According to HSE12, L21 ZrPd$_{2}$Al has a calculated band gap of 0.00 eV. Experiment gives ZrPd2Al (Fm-3m) a band gap of 0 eV (Heusler, a metal, no gap).
At the DD-r²SCANH level, LiAlC2O6 (space group R-3) shows a calculated band gap of 8.99 eV.
At the r²SCAN level, Ba$_{2}$Pb$_{2}$P$_{2}$O (space group I4/mmm) shows a calculated band gap of 0.00 eV.
According to LAK, ordered Ga$_{0.75}$Al$_{0.25}$P (space group P$\bar{4}$m2) (biaxially strained by -1.5% in the (001) plane) has a calculated band gap of 2.17 eV.
According to HSE06, CdHg3Se4 (space group I-42m) has a calculated band gap of 0.23 eV.
According to DD-r²SCANH, AgYO$_{2}$ (space group P6$_{3}$/mmc) has a calculated band gap of 3.35 eV.
At the HSE06 level, Li$_{2}$LaYSe$_{4}$ (space group P2/m) shows a calculated band gap of 2.41 eV.
According to DSH, Ge$_{4}$S$_{5}$O$_{3}$ (space group P1) has a calculated band gap of 4.24 eV.
According to r²SCAN, Cs$_{3}$AgAuI (space group I4/mmm) has a calculated band gap of 1.14 eV.
At the SCAN level, Ba$_{2}$SeH$_{2}$ (space group I4/mmm) (at the lattice parameters of Sr$_{2}$SeH$_{2}$) shows a calculated band gap of 2.30 eV.
At the HSE06 level, ScGe$_{2}$NbO$_{8}$ (space group I$\bar{4}$m2) (at the lattice parameters of YGe$_{2}$NbO$_{8}$) shows a calculated band gap of 4.45 eV.
According to HSE06, CaAuZn2Si (space group I4mm) (-2.4% uniaxial strain along [100]) has a calculated band gap of 0.00 eV.
According to optB88-vdW, K$_{2}$CoF$_{2}$Br$_{2}$ (space group C2/m) (biaxially strained by -1% in the (001) plane) (remark: doubtful: the run may have ended in a false, metastable or unconverged electronic or spin state) has a calculated band gap of 0.00 eV.
According to evGW0@r²SCAN, Al$_{2}$Te$_{2}$BrI (space group P1) has a calculated band gap of 3.39 eV.
At the r²SCAN level, MgZn4Se3Te2 (space group Cm) (-1% biaxial strain in the (001) plane) shows a calculated band gap of 1.77 eV.
At the DD-RSH-CAM level, CsLiCu$_{2}$Br$_{4}$ (space group I222) (uniaxial strain ∥ [100]: -0.5%) (remark: doubtful: the differences between the cells may be largely numerical noise or rounding) shows a calculated band gap of 5.87 eV.
According to LDA, ZnAlAsS (space group R3m) has a calculated band gap of 1.11 eV.
At the HSE03 level, Re$_{2}$NiSn$_{3}$ (space group Cmmm) shows a calculated band gap of 0.00 eV.
According to HSEsol, TaTe$_{2}$ (space group P6$_{3}$/mmc) (at the lattice parameters of VTe$_{2}$) has a calculated band gap of 0.00 eV. Experimentally, unstrained TaTe2 (C2/m) has a band gap of 0 eV (metallic, no gap).
At the HSE06 level, Cd$_{4}$Zn$_{3}$S$_{5}$Te$_{2}$ (space group R3m) (under 1.5 GPa pressure) shows a calculated band gap of 0.50 eV.
At the HSE12s+SOC level, Cd$_{2}$Sn$_{2}$SeTe$_{3}$ (space group R3m) shows a calculated band gap of 0.00 eV.
At the optPBE-vdW level, GaCl (space group C2/m) shows a calculated band gap of 0.33 eV.
According to HISS, ZnGaAlO$_{4}$ (space group I$\bar{4}$) has a calculated band gap of 5.65 eV.
At the HSE06 level, CsNbTeO$_{6}$ (space group P312) shows a calculated band gap of 3.51 eV.
At the DD-r²SCANH level, Ca$_{4}$Po$_{3}$Te (space group Pm$\bar{3}$m) (biaxially strained by +3.6% in the (001) plane) shows a calculated band gap of 2.75 eV.
At the LDA level, ordered YTe$_{0.5}$Se$_{1.5}$ (space group P$\bar{4}$m2) shows a calculated band gap of 0.00 eV.
At the HSE06 level, CaY$_{3}$Pt$_{4}$Mg$_{2}$ (space group C2) shows a calculated band gap of 0.00 eV.
According to HISS, Ga$_{4}$AlAs$_{3}$N$_{2}$ (space group C2) (under 4 GPa pressure) has a calculated band gap of 1.99 eV.
According to B1WC, MnCdTe$_{2}$ (space group P$\bar{4}$m2) has a calculated band gap of 1.52 eV. Experiment gives MnCdTe2 (alloy, F-43m) a band gap of 2.2 eV (293 K, optical absorption edge).
According to OFR2, LiCaRuGa3 (space group R3m) has a calculated band gap of 0.00 eV.
At the r²SCAN+D3(BJ)-ATM level, Ac$_{2}$Lu$_{2}$Te$_{3}$S$_{3}$ (space group Cm) shows a calculated band gap of 0.66 eV.
At the SG4 level, NaAgLi2ZrO4 (space group Cm) shows a calculated band gap of 1.50 eV.